1. CdI2-type HfTe2, at 0.5 GPa: r2SCAN+D3(BJ) mean density of states in a window of roughly ±0.2 eV centred on EF 0.175 states/eV per atom, average vF 3.774 10⁵ m/s
2. Ga4Al2Sb3P3 (P3m1): DFT-r2SCAN volume per atom 24.6 Å^3/atom
3. Mg2SnGeAs2P2 (C2): DFT-r2SCAN average high-frequency dielectric constant 9.040, n∞ (orientational average) 3.007
4. Si5GeSn4 (R3m), at 1 GPa: DFT-r2SCAN mean density of states in a window of roughly ±0.2 eV centred on EF 0.021 states/eV per atom
5. HfCrAg (P4/nmm): DFT-HSE06 (remark: without LO-TO splitting) highest Γ-point phonon frequency 367 1/cm
6. CrB-type NiB, +4.5% shear strain between [100] and [010]: DFT-HSE06 mean density of states in a window of roughly ±0.2 eV centred on EF 0.192 states/eV per atom, average vF 6.699 10⁵ m/s, E_strain 7.242 meV per atom, shear stress σs 6.544 GPa
7. Au3PS4 (Pmn21): DFT-HSE06 volume per atom 25.8 Å^3/atom
8. magnesium ruthenium arsenide MgRuAs (P-62m): DFT-PBEsol lowest zone-centre optic mode frequency (negative when imaginary) 132.9 1/cm
9. TiNbGe (I4/mmm): DFT-r2SCAN volume per atom 17.0 Å^3/atom
10. Li2SrCaBi2 (P-3m1): DFT-PBEsol volume per atom 26.8 Å^3/atom
11. molybdenum tungsten oxide MoWO5 (Amm2): TPSS (remark: doubtful: it includes the strain energy of another functional's geometry) formation energy -1.94 eV/atom
12. barium yttrium oxide BaY2O4 (Cmcm): MACE-MPA-0 (machine-learned potential) lowest zone-centre optic mode frequency (negative when imaginary) 49.69 1/cm
13. indium sulfide InS (Pnnm), -3% biaxial strain in the (010) plane: DFT-PBEsol (remark: doubtful: it relaxed to a cell whose proportions differ from the given one's by over 8%) calculated electronic band gap 0.38 eV [measured: unstrained InS (β, orthorhombic, Pnnm): band gap = 2.07 eV (indirect)]
14. Nb-Rh-Zn compound NbRh2Zn (Fm-3m): DFT-PBEsol volume per atom 14.4 Å^3/atom
15. Nb-Ir-Pt compound Nb6IrPt (Pm-3): DFT-r2SCAN formation energy -0.48 eV/atom
16. Ta-W-Mo compound TaW5Mo2 (I4/mmm): DFT-PBEsol (remark: without LO-TO splitting) highest Γ-point phonon frequency 262 1/cm
17. Pd-Cu-Al compound Pd2CuAl4 (P4/mmm): DFT-PBEsol formation energy -0.59 eV/atom
18. Ca3STe2 (I4/mmm): DFT (LDA) (remark: doubtful) conduction-band effective mass 0.33 mₑ
19. niobium rhenium molybdenum selenide NbReMo2Se8 (Pmm2): HSE06+D3(BJ) formation energy -0.69 eV/atom
20. Ti-Ru-Ir-Al compound TiRu2IrAl2 (Cmmm): optPBE-vdW (remark: without LO-TO splitting) highest Γ-point phonon frequency 346 1/cm
21. lithium silver bismuth chloride LiAg2BiCl6 (R3): DFT-r2SCAN (remark: without LO-TO splitting) highest Γ-point phonon frequency 254 1/cm
22. Ca2Ta2O7 (Fd-3m), at 7.5 GPa: PET-OMat-S (machine-learned potential) volume per atom 12.7 Å^3/atom [measured: Ca2Ta2O7 (Fd-3m) at ambient pressure: volume = 12.67 Å³/atom (diffraction)]
23. Cs2K2Mg4SbP3 (I4mm), on the lattice of Cs2K2Mg4SbAs3: DFT-PBEsol (remark: without LO-TO splitting) highest Γ-point phonon frequency 321 1/cm
24. beryllium copper tin arsenide BeCuSn2As4 (I-42m): MACE-MPA-0 (machine-learned potential) formation energy -0.10 eV/atom
25. Ta2CrFe (Fm-3m): DFT-HSE06 (remark: without LO-TO splitting) highest Γ-point phonon frequency 317 1/cm
26. Ba3Sc2Cu2O5Te2 (I4/mmm): HISS B0 82 GPa
27. yttrium titanium nitride YTiN2 (R-3m), on the lattice of YHfN2: DFT-HSE06 lowest zone-centre optic mode frequency (negative when imaginary) 120.2 1/cm
28. Y4CNS2 (P2/m): PET-OMat-S (machine-learned potential) B0 108 GPa
29. lanthanum platinum copper silicide LaPt2CuSi2 (P-3m1), on the lattice of LaPt2PdSi2: DFT-HSE06 mean density of states in a window of roughly ±0.2 eV centred on EF 0.396 states/eV per atom
30. rubidium gold selenide RbAu3Se2 (P-3m1): SCAN formation energy -0.52 eV/atom
31. LiBiSSe (R3m): DFT-PBEsol volume per atom 22.1 Å^3/atom
32. In3GaN4 (P-4m2): DFT-HSE06 calculated electronic band gap 0.71 eV